Computed values

| Formula | Symmetry | System | expt. | Method | Remark | Result |
|---|---|---|---|---|---|---|
| RbHg2O2 | C2/m | - | - | r2SCAN | - | volume per atom 28.4 A^3/atom |
| Pd9Te | P4/nmm | double counting: fixed, bands: pbesol, kelvin: 600 | - | PBEsol+DMFT at 600 K with a fixed double counting, paramagnetic | - | paramagnetic DMFT band gap 0.0 eV; DMFT mass enhancement 1/Z 1.20; linear specific-heat coefficient γ (DMFT, per f.u.) 36.0 mJ/(mol K²); maximum single-axis long-lived local moment of the paramagnetic phase from DMFT 0.10 μB; largest equal-time local moment along one axis in DMFT 0.75 μB |
| Au3GaO4 | P-1 | - | - | r2SCAN | - | ΔEf -0.67 eV atom⁻¹ |
| K3Fe2Co4As6 | C2/m | - | - | r2SCAN | - | theoretical density 4.97 g/cc; energy relative to the most stable decomposition products 16 meV/atom; atomization energy per atom 3.57 eV atom⁻¹; DOS at EF 0.32 per eV per atom |
| Cu2Ni3S4 | P2_1/c | - | - | r²SCAN+rVV10 | - | calculated E_gap 0.00 eV |
| Ni2Pt7 | P-31m | - | - | r2SCAN | - | bulk elastic modulus 247 GPa |
| Sn2NbSiS6 | P2_1 | - | - | r²SCAN+rVV10 | - | magnetization M 0.00 Bohr magnetons per atom |
| RhPdAs | P4/nmm | - | - | r2SCAN | - | volume per atom 15.5 A^3/atom |
| Sr3As4O12Br2 | P-3 | - | - | r²SCAN+rVV10 | - | magnetization M 0.00 Bohr magnetons per atom |
| WSiO4 | C2/m | - | - | HSE06 | - | calculated Eg^dir 1.80 eV; theoretical density 8.20 g/cc; energy relative to the most stable decomposition products 132 meV/atom |
| Cu2CoSe3 | Cc | - | - | HSE06+D3 | the magnetic order is undecided | magnetization M 0.18 Bohr magnetons per atom |
| trigonal silver fulminate (AgCNO) | R-3 | - | volume 16.27 Å³/atom (diffraction) | r²SCAN+rVV10 | - | volume per atom 15.9 A^3/atom |